{"formula": "monoclinic ordered Cs0.5Rb0.5GaS2", "sg": "C2", "xc": "PBE+D3", "mean atomic volume [Å^3/atom]": 30.8}
{"formula": "In3Al3AsP5", "sg": "Cm", "xc": "r2SCAN", "mean atomic volume [Å^3/atom]": 23.4}
{"formula": "monoclinic Ga3Al3AsP5", "sg": "Cm", "xc": "GFN1-xTB (tight binding)", "mean atomic volume [Å^3/atom]": 22.0}
{"formula": "monoclinic Sb4SeS3I4", "sg": "Pm", "xc": "SevenNet-0+D3(BJ) (machine-learned potential)", "mean atomic volume [Å^3/atom]": 29.5}
{"formula": "monoclinic ordered In0.6Al0.2Ga0.2P0.6As0.4", "sg": "Cm", "xc": "PBEsol", "mean atomic volume [Å^3/atom]": 24.7}
{"formula": "monoclinic ordered Cd0.5Zn0.5Cl2", "sg": "P2/m", "xc": "PET-OMat-S+D3(BJ) (machine-learned potential)", "mean atomic volume [Å^3/atom]": 23.3}
{"formula": "GaAlNAs", "sg": "P3m1", "xc": "PBE", "mean atomic volume [Å^3/atom]": 16.6}
{"formula": "tetragonal WMo5", "sg": "P4/mmm", "xc": "PBEsol", "mean atomic volume [Å^3/atom]": 15.4}
{"formula": "trigonal Hf3Mo2WC3N3", "sg": "P31m", "xc": "PBEsol", "mean atomic volume [Å^3/atom]": 11.0}
{"formula": "monoclinic Zr2SnPtS8", "sg": "C2/m", "xc": "PET-MAD-S 1.6 (machine-learned potential)", "mean atomic volume [Å^3/atom]": 23.0}
{"formula": "orthorhombic BaTe2O6", "sg": "Cmcm", "xc": "r2SCAN", "mean atomic volume [Å^3/atom]": 14.7}
{"formula": "cubic PdMg3", "sg": "Pm-3m", "xc": "SevenNet-0 (machine-learned potential)", "mean atomic volume [Å^3/atom]": 18.4, "lab value": "PdMg3 (P63cm): volume = 19.39 Å³/atom (293 K, diffraction)"}
{"formula": "orthorhombic TiNbAl4", "sg": "Amm2", "xc": "PET-OMat-S (machine-learned potential)", "mean atomic volume [Å^3/atom]": 16.3}
{"formula": "PdSeS", "sg": "Pca21", "xc": "PBEsol", "remark": "doubtful: it relaxed to a cell whose proportions differ from the given one's by over 8%", "mean atomic volume [Å^3/atom]": 20.0}
{"formula": "monoclinic GeSi2N4", "sg": "Pm", "xc": "PBE", "mean atomic volume [Å^3/atom]": 11.3}
{"formula": "HfZr3Sn4S16", "sg": "P2/m", "xc": "PET-MAD-S 1.6+D3(BJ) (machine-learned potential)", "mean atomic volume [Å^3/atom]": 23.2}
{"formula": "PdTe2", "sg": "P-3m1", "xc": "PBE", "mean atomic volume [Å^3/atom]": 25.3, "lab value": "volume = 23.90 Å³/atom (113 K, diffraction)"}
{"formula": "trigonal Si2CGe", "sg": "P3m1", "xc": "PET-OMAD-S (machine-learned potential)", "mean atomic volume [Å^3/atom]": 15.0}
{"formula": "orthorhombic ordered Ta0.4Nb0.6N", "sg": "Amm2", "xc": "PET-MAD-S 1.6 (machine-learned potential)", "mean atomic volume [Å^3/atom]": 10.9}
{"formula": "orthorhombic VPtNi", "sg": "Imm2", "xc": "PBE", "mean atomic volume [Å^3/atom]": 13.1}
{"formula": "fergusonite YNbO4", "sg": "C2/c", "xc": "r2SCAN", "mean atomic volume [Å^3/atom]": 12.3, "lab value": "volume = 12.36 Å³/atom (diffraction)"}
{"formula": "delafossite InCuO2", "xc": "LDA", "mean atomic volume [Å^3/atom]": 13.4, "lab value": "volume = 13.60 Å³/atom (diffraction)"}
{"formula": "trigonal Cs3Bi2AsF18", "sg": "P-3", "xc": "r2SCAN", "mean atomic volume [Å^3/atom]": 18.0}
{"formula": "CdInGaSe4", "sg": "P222", "xc": "r2SCAN", "mean atomic volume [Å^3/atom]": 27.6}